First-principles data

Within MACE-MPA-0 (machine-learned potential), Mg2LaCu9 (space group P63/mmc) is found to have a volume of 15.3 Å³ per atom. scheelite-type ThGeO<sub>4</sub> ((001) biaxial strain, ε = +1.5%) was studied in DFT-LDA, where its volume equals 12.7 Å³ per atom. In the lab, unstrained ThGeO4 (I41/amd) shows a volume of 14.24 Å³/atom (diffraction). BiLaK (space group I4/mmm) was studied in MACE-MPA-0 (machine-learned potential), where its volume equals 40.2 Å³ per atom. Within MACE-MPA-0 (machine-learned potential), Mg2Co3Ni3C2 (space group P-4m2) (+3% biaxial strain in the (001) plane) is found to have a volume of 11.3 Å³ per atom.